First-principles data

We ran an estimate of Ce³⁺'s light (r2SCAN+U ΔSCF and a learned potential's force constants, scaled to measurement) on Gd3GaO6 in Cmc21 and found that its predicted energy of the 5d–4f luminescence of Ce³⁺ is 2.54 eV. When Ga₂Mg₂BaN₄ in #8 is calculated with an estimate of Ce³⁺'s light (r2SCAN+U ΔSCF and a learned potential's force constants, scaled to measurement), the predicted energy of the 5d–4f luminescence of Ce³⁺ is 2.25 eV. We ran an estimate of Ce³⁺'s light (r2SCAN+U ΔSCF and a learned potential's force constants, scaled to measurement) on AlY₃O₆ in #36 and found that its predicted energy of the 5d–4f luminescence of Ce³⁺ is 2.66 eV. We ran an estimate of Ce³⁺'s light (PBEsol ΔSCF and a learned potential's force constants, scaled to measurement) on Gd2Be2GeO7 in P-421m and found that its predicted energy of the 5d–4f luminescence of Ce³⁺ is 3.16 eV.